Task: estimate the r2SCAN result for KY<sub>2</sub>CuTe<sub>4</sub> (Cmcm, #63).
Answer: formation energy -1.37 eV/atom

Task: estimate the r2SCAN result for YNi<sub>5</sub>Si<sub>3</sub> (Cmcm, #63).
Answer: ρ<sub>calc</sub> 6.43 g cm⁻³, energy relative to competing phases 26 meV per atom, cohesive energy 5.29 eV/atom and electronic density of states at the Fermi level N(E<sub>F</sub>) 0.45 per eV per atom

Q: What does r2SCAN give for SiC<sub>2</sub>F<sub>5</sub> (P-1, #2)?
A: The net spin moment is 0.00 μB/atom.

Task: estimate the r2SCAN result for Sc<sub>2</sub>TiC<sub>3</sub> (P6<sub>3</sub>/mmc, #194) (non-spin-polarized).
Answer: formation energy -0.70 eV/atom

Task: estimate the r2SCAN+U result for KMn(CO<sub>3</sub>)<sub>2</sub> (P-1, #2).
Answer: formation energy -1.82 eV/atom

Task: estimate the r2SCAN result for ordered W<sub>0.25</sub>Mo<sub>0.75</sub>O<sub>3</sub> (Pm, #6).
Answer: volume 13.0 Å³ per atom

Task: estimate the r2SCAN result for Fe8ZnC (C2/m).
Answer: net spin moment 1.98 μB/atom

Q: What does r2SCAN give for Na<sub>4</sub>Fe<sub>2</sub>ZnP<sub>4</sub> (I-42m, #121)?
A: The volume is 18.9 Å³ per atom.

Task: estimate the r2SCAN result for LuCoSb (F-43m).
Answer: formation energy -0.57 eV/atom

Q: What does PBE give for YCu2 (P6/mmm)?
A: The formation energy is -0.27 eV/atom.

Task: estimate the r2SCAN result for CaCdHf<sub>2</sub>O<sub>6</sub> (Pmn2<sub>1</sub>, #31).
Answer: formation energy -3.21 eV/atom

Task: estimate the PBEsol against the same mixture result for Hg2TiI6 (P-1) (compare: mixture).
Answer: formation energy with respect to competing phases (PBEsol) 47 meV per atom

Q: What does r2SCAN+rVV10 give for thallous fluoride (I4/m, #87)?
A: The volume is 24.0 Å³ per atom.
When TlF (Pma2) is measured, the volume is 20.52 Å³/atom (diffraction).

Task: estimate the HSE06 result for AsHBr<sub>2</sub> (P2<sub>1</sub>/c, #14).
Answer: theoretical smallest valence-to-conduction band separation at the same k-point 3.67 eV

Q: What does r2SCAN give for Cs<sub>2</sub>BiF<sub>5</sub> (I4mm, #107)?
A: The volume is 24.3 Å³ per atom.

Task: estimate the r2SCAN result for W4NiSi3 (I4/mcm).
Answer: net spin moment 0.00 μB/atom

Task: estimate the r2SCAN result for SrCd2P2 (P-3m1).
Answer: ρ<sub>calc</sub> 5.18 g cm⁻³ and cohesive energy 2.89 eV/atom

Q: What does PBE give for fluorite-type PtSn<sub>2</sub>?
A: The ρ<sub>calc</sub> is 10.21 g cm⁻³, the energy relative to competing phases is -21 meV per atom, the cohesive energy is 4.40 eV/atom and the electronic density of states at the Fermi level N(E<sub>F</sub>) is 0.35 per eV per atom.

Q: What does r2SCAN give for MnNi3C (Pm-3m)?
A: The volume is 10.7 Å³ per atom.

Task: estimate the r2SCAN result for ThCo<sub>2</sub>B<sub>2</sub> (I4/mmm, #139).
Answer: volume 12.6 Å³ per atom

Q: What does PBE give for Li<sub>3</sub>InF<sub>6</sub> (R3, #146)?
A: The volume is 11.2 Å³ per atom.

Q: What does r2SCAN+rVV10 give for NaTl<sub>4</sub>O<sub>2</sub>I (C2/c, #15)?
A: The Young's modulus is 18 GPa.

Task: estimate the r2SCAN result for strontium iron niobate (Fm-3m, #225).
Answer: formation energy -2.86 eV/atom

Q: What does PBE force theorem, mean field give for L12 Fe<sub>3</sub>Pt (transition: Curie)?
A: The MFA Curie temperature from force-theorem J<sub>ij</sub> is 972 K.